First-principles data

Ti₂Zr₅N₇ (#139)
functional: DFT-PBEsol
bulk modulus K: 270 GPa

Na2ZnPH (P21/m)
functional: DFT-PBEsol
bulk modulus K: 36 GPa

VTiC (#160)
functional: PET-OMAD-S (machine-learned potential)
bulk modulus K: 175 GPa

Zn₄Si₃GeO₁₂ (#146)
functional: MACE-MPA-0 (machine-learned potential)
bulk modulus K: 211 GPa

NiCu₅Se₈ (#216)
functional: PET-OMat-S (machine-learned potential)
bulk modulus K: 83 GPa

PtFeHf₂Sb₂ (#122)
functional: DFT-r2SCAN
bulk modulus K: 153 GPa

Au2CuZn4 (R-3m)
functional: PET-OMat-S (machine-learned potential)
bulk modulus K: 96 GPa

AlAgSTe (#9)
functional: DFT-PBEsol
bulk modulus K: 60 GPa

manganese tetraboride (#58)
functional: SevenNet-0 (machine-learned potential)
bulk modulus K: 204 GPa
observed: MnB4 (monoclinic, Peierls-distorted, P21/c): bulk modulus 254 GPa (synchrotron powder X-ray diffraction in diamond anvil cell)

MnInI₃ (#12)
functional: DFT-PBEsol
remark: not the ground state
bulk modulus K: 11 GPa

In₄Sc₄Y₅ (#87)
functional: DFT-PBEsol
bulk modulus K: 57 GPa

ordered Co₃Si₀.₅Ge₁.₅ (#8)
functional: MACE-MPA-0 (machine-learned potential)
bulk modulus K: 177 GPa

Cu₄AgPtNi₂ (#25)
functional: DFT-PBEsol
bulk modulus K: 187 GPa

NiCo₂Y₃ (#123)
functional: DFT-PBEsol
bulk modulus K: 93 GPa

AlGa₂Au₃ (#59)
functional: MACE-MPA-0 (machine-learned potential)
bulk modulus K: 74 GPa

HgLiFrSe₂ (#119)
functional: DFT-PBEsol
bulk modulus K: 25 GPa